First-principles data

rSCAN predicts that KBiHf<sub>2</sub>O<sub>6</sub> (space group Amm2, no. 38) (at p = 15 GPa) (remark: doubtful) has a CBM effective mass of 1.01 m₀. Measurements on unstrained LiPdGa2 (Fm-3m) find a volume of 13.87 Å³/atom (diffraction). PET-MAD-S 1.6 (machine-learned potential) gives LiPdGa<sub>2</sub> (space group Fm-3m, no. 225) (+1.6% isotropic strain within the (001) plane) a V/N of 14.3 Å3/atom. optB88-vdW gives a 2D sheet of Pt<sub>3</sub>GeSe<sub>4</sub> (remark: doubtful) an IP of 5.72 eV. vdW-DF2 gives tantalum diselenide (space group R-3m, no. 166) a formation energy of -0.72 eV/atom. DFT (PBEsol) predicts that Cu<sub>2</sub>GaAlO<sub>4</sub> (space group P-3m1, no. 164) (uniaxial [0001] strain of +1%) has a strain energy E<sub>s</sub> of 1.465 meV/atom and a σ (uniaxial, tension positive) of 4.713 GPa. PET-OMat-S (machine-learned potential) predicts that cesium magnesium trichloride (space group P6<sub>3</sub>/mmc, no. 194) has a formation energy of -2.14 eV/atom. DFT (r2SCAN) predicts that Cs<sub>2</sub>AuAsI<sub>6</sub> (space group P4/mmm, no. 123) (constrained to the Cs<sub>2</sub>AuSbI<sub>6</sub> lattice) has a mean NN distance of 3.167 angstrom and an average nearest-neighbor distance at the 6-coordinate As site of 2.932 angstrom. PET-MAD-S 1.6 (machine-learned potential) predicts that TaNbN<sub>2</sub> (space group P3m1, no. 156) (uniaxial ε_[11-20] = +2%, ε<sub>⊥</sub> = 0) has a strain energy E<sub>s</sub> of 6.266 meV/atom and a σ (uniaxial, tension positive) of 9.090 GPa. DFT (PBEsol) gives MgZn<sub>7</sub>Se<sub>8</sub> (space group Pm, no. 6) a hole effective mass (harmonic mean over directions) of 0.279 m₀. In the lab, BaF2 (Fm-3m) shows a formation enthalpy of -286.9 kcal/mol (single crystal, 298 K). DFT (LDA) predicts that orthorhombic BaF2 (space group Pnma) (remark: doubtful: it includes the strain energy of another functional's geometry) has a formation energy of -4.25 eV/atom. When unstrained PbTiO3 (P4mm) is measured, the electronic permittivity is 6.25 and the refractive index is 2.668 (ceramic, at 633 nm). DFT (r2SCAN) predicts that tetragonal PTO (-1% isotropic strain within the (001) plane) has a lowest zone-centre optic mode frequency (negative when imaginary) of 100.7 cm^-1, an average ε<sub>∞</sub> of 5.847, a mean long-wavelength refractive index of 2.418 and a double refraction (n<sub>e</sub> − n<sub>o</sub>) of -0.052. PW91 predicts that vacancy-ordered double perovskite cesium hexachloroplumbate(IV) has a calculated smallest direct gap of 1.438 eV. DFT (PBE) gives Ti<sub>5</sub>TaC<sub>6</sub> (space group C2/m, no. 12) a calculated band gap of 0.00 eV. DFT (PBEsol) predicts that MnP-type nickel monosilicide has a maximum distance from Si to its first-shell neighbors of 2.666 angstrom. PBE+D3 predicts that TlBi (space group P4/mmm, no. 123) has a density of states within about 0.4 eV of the Fermi energy of 0.518 states/eV per atom and a frequency of the highest optical mode at Γ in the computed cell of 69.24 cm^-1. DFT (PBE) gives Al<sub>2</sub>Cu (space group P-3m1, no. 164) (+1.2% isotropic strain within the (0001) plane) (remark: doubtful) a strain energy E<sub>s</sub> of 2.279 meV/atom. DFT (PBEsol) predicts that HfWO5 (space group C2) (+3.6% biaxial strain in the (100) plane, other dimensions held) has a strain energy E<sub>s</sub> of 27.13 meV/atom and an average in-plane stress (tensile positive) of 9.703 GPa. DFT (LDA) predicts that SiGe<sub>5</sub>N<sub>8</sub> (space group Pm, no. 6) (+1.5% isotropic strain within the (001) plane) has a CBM effective mass of 0.30 m₀. DFT (PBEsol) predicts that Ru2Ir5Co5 (space group P3m1) (-2.25% biaxial strain in the (0001) plane, other dimensions held) has a mean NN distance of 2.500 angstrom, a minimum distance from Ir to its nearest neighbors of 2.531 angstrom and a maximum distance from Ir to its first-shell neighbors of 2.707 angstrom. DFT (PBE) gives MoZrSe4 (space group P-6m2) (+2% biaxial strain in the (0001) plane, other dimensions held) a calculated band gap of 0.00 eV. PET-OMAD-S (machine-learned potential) predicts that HgZn3Se2Te2 (space group P3m1) (-1.5% biaxial strain in the (0001) plane) has a strain energy E<sub>s</sub> of 3.446 meV/atom and an average in-plane stress (tensile positive) of -1.393 GPa. vdW-DF-C09 predicts that CaAgGe (space group P-62m, no. 189) (+1.5% (0001) biaxial strain, out-of-plane dimension fixed) has a density of states within about 0.2 eV of the Fermi energy of 0.563 states/eV per atom, a strain energy E<sub>s</sub> of 4.846 meV/atom and an average in-plane stress (tensile positive) of 2.160 GPa. DFT (PBEsol) predicts that Ta<sub>2</sub>W<sub>2</sub>Mo<sub>3</sub> (space group C2/m, no. 12) (-2.4% isotropic strain within the (001) plane) has a density of states within about 0.2 eV of the Fermi energy of 0.465 states/eV per atom, a strain energy E<sub>s</sub> of 23.73 meV/atom and an average in-plane stress (tensile positive) of -9.759 GPa. MACE-MPA-0 (machine-learned potential) predicts that KScO<sub>2</sub> (space group R-3m, no. 166) (-1.6% isotropic strain within the (0001) plane) (remark: without LO-TO splitting) has an ω<sub>max</sub>(Γ) of 514 cm^-1.